Simulation summary

[PBEsol] LiAgGa2Se3Te (space group P1): theoretical lowest direct bandgap = 1.146 eV
[PBEsol] Ir6WZr (space group #187): single-crystal elastic constant C33 = 677.9 GPa, single-crystal elastic constant C44 = 173.9 GPa, Poisson's ratio ν_H in the Hill approximation = 0.257, aggregate compressional wave velocity V_P = 5.468 km/s, transverse sound velocity v_t of the polycrystalline aggregate = 3.128 km/s, θ_D^el = 422.0 K
[PET-OMAD-S (machine-learned potential)] CaCs2S2 (space group #72) (remark: without LO-TO splitting): maximum zone-center phonon frequency (no LO-TO splitting) = 306 cm-1
[SOGGA] B-Ta2O5 (space group C2/c): ε_∞ (isotropic average) = 5.712, directionally averaged long-wavelength refractive index = 2.390 [observed: Ta2O5 (phase not stated): electronic permittivity 4.84 (from refractive index squared), refractive index 2.24 (single crystal, at 514.5 nm)]
[r2SCAN] Rb2NaAgTiSe4 (space group C222) (remark: doubtful: the cell and its end members may not have kept one structure): formation energy referenced to the C222 phases of Rb2Ag2TiSe4 and Rb2Na2TiSe4 = -6.922 meV per atom
[HSE06+D3] PtS6Zr2 (space group #164): theoretical E_g = 1.34 eV
[HSE06] Hf5Pd3 (space group P4/mmm): bulk modulus K = 140 GPa
[r2SCAN] Ga7N2P5 (space group R3m): average volume per atom = 17.6 Å³ per atom
[r2SCAN] AgInTe2 (space group I-42d), at 1.5 GPa: theoretical E_g = 0.63 eV [observed: AgInTe2 (I-42d) at ambient pressure: band gap 1.04 eV]
[MACE-MPA-0 (machine-learned potential)] CuRh2Si (space group #123) (remark: without LO-TO splitting): maximum zone-center phonon frequency (no LO-TO splitting) = 321 cm-1
[TASK] GeN2OSi (space group #8), under biaxial strain of +1% in the (001) plane: theoretical lowest direct bandgap = 5.356 eV
[r2SCAN] AlNY3 (space group #221), under biaxial strain of -0.8% in the (111) plane: cell length a = 4.750 Å, D_calc = 4.768 g/cc, average nearest-neighbour interatomic distance = 2.569 Å, distance from nitrogen to the closest atom in its first coordination shell = 2.375 Å, maximum first-shell bond length around nitrogen = 2.375 Å, ε_zz (z normal to the (111) plane) = 0.404 %
[MACE-MPA-0 (machine-learned potential)] SrGeO3 (strontium germanate) (space group #221): enthalpy of formation = -2.35 eV/atom
[PBEsol+D3(BJ)] InGaSe2 (space group P3m1), at 1 GPa: average volume per atom = 24.4 Å³ per atom
[PET-OMAD-S (machine-learned potential)] Au2In2SbSn (space group #160): single-crystal elastic constant C44 = 7.39 GPa, Poisson's ratio ν_H in the Hill approximation = 0.453, aggregate compressional wave velocity V_P = 2.812 km/s, transverse sound velocity v_t of the polycrystalline aggregate = 0.829 km/s, θ_D^el = 97.04 K
[PBEsol] Hf2CN (space group Pmmn): intrinsic resistivity at 300 K = 10.5 μΩ-cm